| Crystal | expt. | Functional | Volume [Å³ per atom] |
|---|---|---|---|
| skutterudite rhodium triantimonide | volume 24.59 Å³/atom (diffraction) | GGA-PBE | 25.7 |